Simulation summary

Task: estimate the r2SCAN+rVV10 result for PbFCl-type BaHCl.
Answer: frequency of the highest optical mode at q = 0 neglecting LO–TO splitting 910 cm-1, wavenumber of the most intense Raman band in the 120–400 cm⁻¹ region 161 cm-1, differential Raman cross-section per unit volume of the most intense peak between 120 and 400 cm⁻¹ 45.1 10⁻⁹ per cm and steradian, total Raman scattering efficiency in the 120–400 cm⁻¹ range (excluding LO modes) 73.7 10⁻⁹ per cm and steradian and area of the most intense Raman band in the 120–400 cm⁻¹ range as a percentage of the full-spectrum area 10 %

Measurements on Na2CO3 (C2/m) find a highest zone-centre phonon of 1425 cm⁻¹ (film, 80 K, infrared absorption).
Q: What does r²SCAN give for monoclinic Na2CO3?
A: The frequency of the highest optical mode at q = 0 neglecting LO–TO splitting is 1457 cm-1.

Task: estimate the r2SCAN+rVV10 result for triclinic CsPO2Se (P-1, #2).
Answer: frequency of the highest optical mode at q = 0 neglecting LO–TO splitting 1217 cm-1, differential Raman cross-section per unit volume of the most intense peak between 120 and 400 cm⁻¹ 60.8 10⁻⁹ per cm and steradian, total Raman scattering efficiency in the 120–400 cm⁻¹ range (excluding LO modes) 314.8 10⁻⁹ per cm and steradian and area of the most intense Raman band in the 120–400 cm⁻¹ range as a percentage of the full-spectrum area 10 %

Task: estimate the r²SCAN result for tetragonal ZnSeO4 (I-4, #82).
Answer: frequency of the highest optical mode at q = 0 neglecting LO–TO splitting 866 cm-1, wavenumber of the most intense Raman band in the 120–400 cm⁻¹ region 349 cm-1, differential Raman cross-section per unit volume of the most intense peak between 120 and 400 cm⁻¹ 53.5 10⁻⁹ per cm and steradian, total Raman scattering efficiency in the 120–400 cm⁻¹ range (excluding LO modes) 87.3 10⁻⁹ per cm and steradian and area of the most intense Raman band in the 120–400 cm⁻¹ range as a percentage of the full-spectrum area 12 %